First-principles data

formula & space group & system & functional & remark & result & observed \\
\hline
Al$_{3}$B$_{5}$Sb$_{8}$ & P3m1 & - & MACE-MPA-0 (machine-learned potential) & doubtful: it includes the strain energy of another functional's geometry & formation energy 0.41 eV/atom & - \\
Ba$_{3}$SnTi$_{2}$O$_{9}$ & P4/mmm & - & PBE0 & - & calculated smallest direct gap 4.072 eV & - \\
CuAlAsCl & R3m & (0001) in-plane biaxial strain of -2.4% & vdW-DF-cx & - & calculated smallest direct gap 1.232 eV & - \\
Ca$_{3}$SiS & P3m1 & - & PBEsol & - & volume 27.3 Å³/atom & - \\
GaAl$_{7}$N$_{8}$ & Cm & - & HSE06@PBE & - & calculated smallest direct gap 5.193 eV & - \\
WS$_{2}$ & - & sheet & optB88-vdW & - & ionization potential 5.92 eV & - \\
CaNdV$_{2}$O$_{5}$ & P4/mmm & - & PBEsol & - & density 5.874 g/cm³; mean distance to the nearest neighbour 2.055 Å; lattice constant a 3.804 Å; lattice constant c 7.152 Å; mean distance from the Ca site to its 12 nearest neighbours 2.713 Å & - \\
GaSe & I4/mcm & +1.2% uniaxial strain parallel to [110] & r2SCAN & - & energy relative to the unstrained cell 0.342 meV/atom; uniaxial stress, positive in tension 0.536 GPa & - \\
Mg$_{4}$Ta$_{2}$Se$_{9}$ & P$\bar{3}$c1 & - & PBEsol & - & formation energy -0.88 eV/atom & - \\
CdCo2O3 & P3m1 & at 16 GPa & r2SCAN & - & magnetic moment 0.98 μB/atom & - \\
Ni6GeSi & P4/mmm & -3.6% biaxial strain in the (001) plane, other dimensions held & PBEsol & - & mean distance to the nearest neighbour 2.382 Å; shortest distance from Ge to its first shell of neighbours 2.382 Å; longest distance from Ge to its first shell of neighbours 2.455 Å & - \\
SnGe$_{2}$O$_{6}$ & C2/c & (001) in-plane biaxial strain of +0.5% & PBEsol & - & longest distance from Sn to its first shell of neighbours 2.151 Å; strain normal to the (001) plane -0.250 % & - \\
GaB$_{2}$Al$_{3}$N$_{6}$ & P31m & - & PBEsol & - & formation energy -1.12 eV/atom & - \\
Na2O & Pn-3m & - & LDA & - & volume 19.8 Å³/atom & Na2O (Fm-3m): volume 14.25 Å³/atom (diffraction) \\
cubic PbHfO$_{3}$ & - & - & PBEsol & - & formation energy -2.63 eV/atom & - \\
Hf$_{2}$ZrTiO$_{8}$ & Pm & -3.6% uniaxial strain parallel to [001] & PBEsol & - & lattice constant a 5.802 Å; lattice constant b 3.417 Å; lattice constant c 7.019 Å; density 7.907 g/cm³; mean distance to the nearest neighbour 2.008 Å; shortest distance from Zr to its first shell of neighbours 2.009 Å & - \\
ZrHfO$_{4}$ & R$\bar{3}$m & lattice fixed to that of ZrTiO$_{4}$ & PBEsol & doubtful & elastic constant C12 238.3 GPa & - \\
fluorite-type NiSi$_{2}$ & - & +3.6% uniaxial strain parallel to [001] & PBE & - & lowest optical phonon at the zone centre (negative if imaginary) 279.3 cm⁻¹ & - \\
InSe & - & sheet & PET-OMat-S (machine-learned potential) & without LO-TO splitting & highest zone-center phonon 214 cm-1 & - \\
CaCdPb & P$\bar{6}$2m & - & PBEsol & - & lattice constant a 7.692 Å; lattice constant c 4.742 Å; density 7.374 g/cm³; mean distance to the nearest neighbour 3.074 Å & - \\
HfNb$_{7}$N$_{8}$ & Cmmm & - & r2SCAN & - & volume 10.9 Å³/atom & - \\
TiCo3 & I4/mmm & - & PBE & - & density 7.900 g/cm³; mean distance to the nearest neighbour 2.542 Å; lattice constant a 3.595 Å; lattice constant c 7.308 Å; mean distance from the Ti site to its 12 nearest neighbours 2.556 Å & - \\
zincblende SiGe & - & - & GW (G0W0 from PBE) & - & calculated band gap 1.05 eV & Si0.5Ge0.5 (alloy, amorphous): optical gap 1.45 eV (film, hydrogenated a-Si,Ge:H, about 50 at.% Ge, glow discharge, Tauc plot) \\
NiO & Fm$\bar{3}$m & - & PBE & not the ground state & magnetic moment 0.87 μB/atom & - \\
Mn$_{2}$NiAg & P4/mmm & - & PBE & - & lattice constant a 2.871 Å; lattice constant c 7.035 Å; density 7.914 g/cm³; mean distance to the nearest neighbour 2.614 Å & - \\
Sn & Fm$\bar{3}$m & +2.4% [111] uniaxial strain, lateral dimensions fixed & PBEsol & - & calculated band gap 0.00 eV & unstrained Sn (Fd-3m): band gap 0 eV (at an unstated temperature) \\
Fe$_{6}$CoPt & P4/mmm & - & PBE & - & magnetic moment 2.29 μB/atom & - \\
zincblende GaN & F$\bar{4}$3m & - & PBEsol+D3(BJ) & - & bulk modulus 197 GPa & GaN (hexagonal, P63mc): bulk modulus 188 GPa \\
Mn2STe & R-3m & +2.4% uniaxial strain along [0001] & SCAN & - & largest spin moment on one atom 4.075 μB & - \\
A-type Y2O3 & P-3m1 & -0.5% biaxial strain in the (0001) plane & revPBE & - & hole mass (harmonic mean over directions) 0.919 m_e; energy relative to the unstrained cell 0.713 meV/atom; mean in-plane stress, positive in tension -1.352 GPa & - \\
ZrSi3O8 & C2 & +1.5% shear strain between [010] and [100] & PBEsol & - & mean distance to the nearest neighbour 1.650 Å; shortest distance from O to its first shell of neighbours 1.618 Å; longest distance from O to its first shell of neighbours 1.632 Å & - \\
Mg$_{2}$Pd & P6$_{2}$22 & - & EAM (force field) & doubtful: it relaxed to a cell whose proportions differ from the given one's by over 8%; without LO-TO splitting & highest zone-center phonon 297 cm-1 & - \\